First-principles data

compound	space group	experiment	functional	calculated band gap [eV]
Sr3SnBr4F4	P4mm	-	r2SCAN	3.23
Pt2Pd3Sb2	No. 12	-	HSE06	0.00
Na4LiCe3O8	R-3m	-	HSE06	0.29
BiSiTe3	No. 148	band gap = 0.25 eV (infrared absorption edge)	GW (G₀W₀@r2SCAN)	1.43
CoMn3V4	No. 47	-	r2SCAN	0.00
VS4I	No. 2	-	r2SCAN+rVV10	0.00
CsSbP2O8	No. 147	-	HSE06	5.24
AlAgSc2	No. 123	-	r2SCAN	0.00